DFT results

We ran r2SCAN+rVV10 on the (110) facet of ZrAgCsTe₂S in P2₁/m and found that its surface energy σ is 0.48 J/m2.
We ran r2SCAN+U on Mg₄CuO₅ in P1 and found that its compression modulus is 167 GPa.
When WTeS in Cmc2₁ is calculated with r2SCAN+rVV10, the total magnetic moment per atom is 0.00 μB per atom.
When Zn₉Li₆N₈ in Imm2 (elements: metals) is calculated with r²SCAN, the minimum swap energy ΔE_swap over pairs of unlike atoms is -0.57 eV.
We ran r²SCAN on the (210) surface of PrNiGa in Pnma (no spin) and found that its surface energy σ is 1.28 J/m2.
We ran r²SCAN on Gd2CrMo2O12 in Pba2 and found that its mass density is 4.41 g cm⁻³, its formation energy with respect to competing phases is 9 meV atom⁻¹ and its E_coh is 5.96 eV per atom.
When the neutral V_Ti defect in RuTiBiO₆ in P312 is calculated with r²SCAN, the total magnetic moment change ΔM upon vacancy formation is 3.88 Bohr magnetons.
We ran r²SCAN on HfNa₂P₂ in P3̄m1 and found that its total magnetic moment per atom is 0.00 μB per atom.
We ran HSE on Ca₂B₂S₅ in C2/c and found that its ΔE_f is -1.27 eV per atom.
We ran r²SCAN on TaNi2 in I4/mmm and found that its volume per atom is 12.9 Å3/atom. When TaNi2 (I4/mmm) is measured, the volume is 13.23 Å³/atom (diffraction).
We ran r²SCAN on Ir₂Sc₃Ca₄O₄ in I4/mmm and found that its mass density is 6.13 g cm⁻³, its formation energy with respect to competing phases is 61 meV atom⁻¹, its E_coh is 5.83 eV per atom and its electronic DOS g(E_F) is 0.23 per eV per atom.
When NaB₃As in P3̄m1 is calculated with r2SCAN+rVV10, the volume per atom is 13.8 Å3/atom.
We ran r²SCAN on the (001) facet of Ce₂BaO₄ in Cmcm and found that its surface energy σ is 0.81 J/m2.
We ran an optimally tuned hybrid with spin-orbit coupling on spinel Mg₂GeO₄ and found that its calculated VBM–CBM gap is 6.68 eV. Experiment gives Mg2GeO4 (spinel, Fd-3m) an optical gap of 5.1 eV (film, spectroscopic ellipsometry).
We ran r²SCAN on the (010) facet of V₂Pb₂O₇ in C2/m and found that its surface energy σ is 0.19 J/m2.
We ran r2SCAN+rVV10 on Tl2ReTc3O16 in I-4 and found that its total magnetic moment per atom is 0.00 μB per atom.
We ran band alignment in G0W0 (on r2SCAN's bands) on the (110) surface of RbK2NaMg6Sn2O12 in C2/m (remark: a learned potential puts a cut that couldn't be used 0.76 J/m² lower) and found that its G₀W₀ ionization energy (IE) of the lowest-energy facet is 6.37 eV and its EA (G0W0) is 0.45 eV.
When Ga₂Fe₃ in C2/m is calculated with r²SCAN, the formation energy with respect to competing phases is 46 meV atom⁻¹ and the electronic DOS g(E_F) is 0.47 per eV per atom.
When the (100) facet of KBa₂O₅As in I4/mcm is calculated with r²SCAN, the surface energy σ is 0.60 J/m2.
We ran r²SCAN on Zr3C2Sb in P63/mmc and found that its mass density is 7.11 g cm⁻³, its formation energy with respect to competing phases is -13 meV atom⁻¹, its E_coh is 6.76 eV per atom and its electronic DOS g(E_F) is 0.36 per eV per atom.
When Cd₂Pb₂SrS₃F₄ in C2 is calculated with r²SCAN, the volume per atom is 20.9 Å3/atom.
We ran r²SCAN on SnGe3O8 in Immm and found that its compression modulus is 234 GPa.
We ran vdW-DF3-opt2 on LiNH₂ in P2₁2₁2 and found that its calculated smallest direct gap is 3.15 eV.
We ran r²SCAN on the (111) facet of NbLa₇ in Fm3̄m and found that its r2SCAN-calculated energy of nondissociative adsorption of CH₄ is -0.11 eV.
When cubic FeS₂ is calculated with TASK, the calculated TASK band gap indirectness (E_dir − E_g) is 0.08 eV.
When the (010) facet of ordered Mg₂.₈₇₅Hg₀.₁₂₅N₂ in P1 is calculated with r²SCAN, the surface energy σ is 1.49 J/m2.
When NbRuO₄ in I4₁md is calculated with r²SCAN (remark: the magnetic order is undecided), the total magnetic moment per atom is 0.17 μB per atom.
When Sn₅Te₆ in R3̄m is calculated with r²SCAN, the ΔE_f is -0.25 eV per atom.
When Mg5Zn14AlO(OH)20F19 in P1 is calculated with r²SCAN, the volume per atom is 8.8 Å3/atom.
When SnGa₂HgAsP₃ in Cm is calculated with r2SCAN+rVV10, the mass density is 5.63 g cm⁻³, the formation energy with respect to competing phases is 55 meV atom⁻¹ and the E_coh is 3.22 eV per atom.
When In₃N₂ in P3m1 is calculated with r2SCAN+rVV10, the compression modulus is 92 GPa.
We ran r2SCAN+rVV10 on Bi2Sc3SbO12 in Cmmm and found that its volume per atom is 12.4 Å3/atom.